DFT results

hybrid DFT (HSE06) predicts that SrLiP (P6$_3$/mmc, #194) has a computed electronic band gap of 2.1 eV.

GLLB-SC gives CsGaSe3 (Cc) (+1.5% shear strain between [100] and [010]) a computed electronic band gap of 3.4 eV. Experimentally, CsGaSe3 (P21/c) has an optical gap of 2.17 eV (at an unstated temperature, by diffuse reflectance, on a powder).

N12-SX gives Al$_4$N$_2$PAs (Pmm2, #25) a computed electronic band gap of 0.7 eV.

DFT-PBEsol gives ZrW$_2$HfC$_4$ (C2/m, #12) (in the unit cell of ZrW$_2$TaC$_4$) a computed electronic band gap of 0.0 eV.